First-principles data

crystal & space group & case & theory & remark & result & measured \\
\hline
CaMg2Ir & Cmcm & - & r2SCAN & - & lattice parameter along the a axis 4.243 Å; b-axis lattice constant 10.38 Å; c-axis length 8.003 Å; density 5.291 g/cm³; avg. NN distance r_NN 2.780 Å; minimum first-shell distance around Ir 2.704 Å & - \\
gallium monosulfide & R-3m, No. 166 & pressurized to 4 GPa & rev-vdW-DF2 & - & V/N 20.0 Å³/atom & GaS (P63/mmc) at ambient pressure: volume 21.57 Å³/atom (diffraction) \\
YGaCO & R-3m, No. 166 & - & SevenNet-0 (machine-learned potential) & - & polycrystalline shear modulus in the Voigt-Reuss-Hill approximation 69.89 GPa; E_Hill 182.2 GPa; C11 279.1 GPa; C12 110.4 GPa; C13 110.0 GPa; C33 193.4 GPa & - \\
In2B2NAs3 & Amm2 & - & r2SCAN+D4 & - & theoretical band gap 0.00 eV & - \\
VCo2PdN & P4/mmm, No. 123 & - & MGGAC & - & mean density of states in a window of roughly ±0.2 eV centred on E_F 0.589 states/eV per atom; spin polarization near the Fermi level 4.52 %; largest local magnetic moment (spin contribution) 1.812 Bohr magnetons & - \\
ordered Ga0.75Al0.25Se0.5S0.5 & P3m1, No. 156 & uniaxial [1-100] strain of +2.4% & r2SCAN+D3(BJ) & - & average electron effective mass 0.48 mₑ & - \\
TaNi2Si2 & I4/mmm, No. 139 & - & TM & - & mean density of states in a window of roughly ±0.2 eV centred on E_F 0.481 states/eV per atom & - \\
C3H9Br2IO & C2/c, No. 15 & - & PBEsol & doubtful & directionally averaged hole effective mass (harmonic mean) 2.394 mₑ & - \\
tristrontium aluminate & I4/mmm, No. 139 & - & rigid-ion Morse (force field) & - & V/N 13.1 Å³/atom & - \\
1T-NbSe2 & P-3m1 & +2.4% uniaxial strain along [11-20] & r2SCAN+D3(BJ) & - & mean density of states in a window of roughly ±0.2 eV centred on E_F 0.624 states/eV per atom; average v_F 4.394 10⁵ m/s; energy difference ΔE with respect to the unstrained lattice 4.700 meV/atom; uniaxial stress (+ tensile, − compressive) 2.852 GPa & - \\
YMnFeSi2 & F222, No. 22 & - & SOGGA & - & magnetic moment per atom 0.51 Bohr magnetons per atom & - \\
CuAu-type NiPt & - & sheared by +4.5% between the [001] and [100] axes & PBEsol & - & magnetic moment per atom 0.46 Bohr magnetons per atom & unstrained Ni0.5Pt0.5 (alloy, Fm-3m): saturation moment per atom 0.22 μB (average moment per atom) \\
Bi3NbO7 & C222_1, No. 20 & +1.6% biaxial strain parallel to (010) & r2SCAN & - & theoretical band gap 2.30 eV & - \\
NiTi & P31m, No. 157 & pressurized to 8 GPa & LDA & - & magnetic moment per atom 0.00 Bohr magnetons per atom & - \\
Hf4WMn5 & P4/mmm, No. 123 & - & PBEsol & - & spin polarization near the Fermi level -36.82 %; polycrystalline shear modulus in the Voigt-Reuss-Hill approximation 81.70 GPa; E_Hill 215.0 GPa; C11 357.2 GPa; C12 121.9 GPa; C13 112.0 GPa & - \\
C10H16N4O4 & P2_1/c, No. 14 & - & rev-vdW-DF2 & - & V/N 9.3 Å³/atom & volume 9.47 Å³/atom (100 K, diffraction) \\